DFT results

When ScPt2Zn3 (#191) ((0001) in-plane biaxial strain of +1%) is calculated with r2SCAN meta-GGA, the lattice constant a is 5.154 Å, the lattice constant c is 4.256 Å, the density is 10.71 g/cm³, the mean distance to the nearest neighbour is 2.650 Å, the shortest distance from Sc to its first shell of neighbours is 2.975 Å and the longest distance from Sc to its first shell of neighbours is 2.975 Å.
When Ruddlesden-Popper K3Zn2F7 is calculated with r2SCAN meta-GGA, the lattice constant a is 4.050 Å, the lattice constant c is 21.09 Å, the density is 3.659 g/cm³, the mean distance to the nearest neighbour is 2.186 Å, the shortest distance from Zn to its first shell of neighbours is 2.007 Å and the longest distance from Zn to its first shell of neighbours is 2.036 Å. Experiment gives it a = 4.063, c = 21.22 Å (diffraction).
We ran GGA-PBEsol on hexagonal Ga2S3 (P61) (+2% biaxial strain in the (11-20) plane) and found that its lattice constant a is 6.486 Å, its lattice constant c is 18.38 Å, its density is 3.561 g/cm³ and its strain normal to the (11-20) plane is -1.068 %. When unstrained Ga2S3 (P61) is measured, a = 6.385, c = 18.04 Å (diffraction structure determination). When unstrained Ga2S3 (monoclinic, wurtzite superstructure, Cc) is measured, the density is 3.77 g/cm³.
When CsKAg2O4 (#5) ((001) in-plane biaxial strain of -2%) is calculated with r2SCAN meta-GGA, the lattice constant a is 6.833 Å, the lattice constant b is 9.299 Å, the lattice constant c is 5.821 Å, the density is 4.250 g/cm³, the mean distance to the nearest neighbour is 2.202 Å and the shortest distance from Ag to its first shell of neighbours is 1.992 Å.
When SnSi3 (Pmmn) (-1.5% biaxial strain in the (010) plane) is calculated with HSE06 hybrid DFT, the lattice constant a is 3.970 Å, the lattice constant b is 8.143 Å, the lattice constant c is 5.649 Å, the density is 3.691 g/cm³, the mean distance to the nearest neighbour is 2.390 Å and the shortest distance from Sn to its first shell of neighbours is 2.535 Å.
We ran r2SCAN meta-GGA on Mg3PCl3 (#6) and found that its lattice constant a is 6.589 Å, its lattice constant b is 4.184 Å, its lattice constant c is 6.936 Å, its density is 1.826 g/cm³, its mean distance to the nearest neighbour is 2.426 Å and its β of the conventional cell is 90.87 °.
When MgCdZnWO6 (R3) is calculated with r2SCAN meta-GGA, the lattice constant a is 5.270 Å, the lattice constant c is 13.98 Å, the density is 7.141 g/cm³ and the mean distance to the nearest neighbour is 1.957 Å.
We ran r2SCAN meta-GGA on YScN2 (#156) and found that its lattice constant a is 3.326 Å, its lattice constant c is 16.29 Å, its density is 5.168 g/cm³ and its mean distance to the nearest neighbour is 2.337 Å.
When Ag2SnSSe2 (#36) is calculated with r2SCAN meta-GGA, the lattice constant a is 12.66 Å, the lattice constant b is 7.353 Å, the lattice constant c is 6.855 Å, the density is 5.457 g/cm³, the mean distance to the nearest neighbour is 2.520 Å and the mean distance from Se to its 4 nearest neighbours is 2.622 Å.
We ran GGA-PBEsol on aluminum orthophosphate (#82) and found that its lattice constant a is 5.051 Å, its lattice constant c is 7.417 Å, its density is 2.140 g/cm³ and its mean distance to the nearest neighbour is 1.568 Å. Experiment gives AlPO4 (phase not stated) a density of 2566 kg/m³ (298 K).
When SrSnF6 (P312) is calculated with r2SCAN meta-GGA, the lattice constant a is 5.453 Å, the lattice constant c is 5.320 Å, the density is 3.883 g/cm³, the mean distance to the nearest neighbour is 2.029 Å, the shortest distance from Sn to its first shell of neighbours is 1.973 Å and the longest distance from Sn to its first shell of neighbours is 1.973 Å.
When Sb4Se3 (R-3m) (-2% uniaxial strain along [1-100]) is calculated with r2SCAN+D3(BJ), the lattice constant a is 4.059 Å, the lattice constant c is 41.14 Å, the density is 6.070 g/cm³, the mean distance to the nearest neighbour is 2.833 Å, the shortest distance from Se to its first shell of neighbours is 2.790 Å and the longest distance from Se to its first shell of neighbours is 2.990 Å.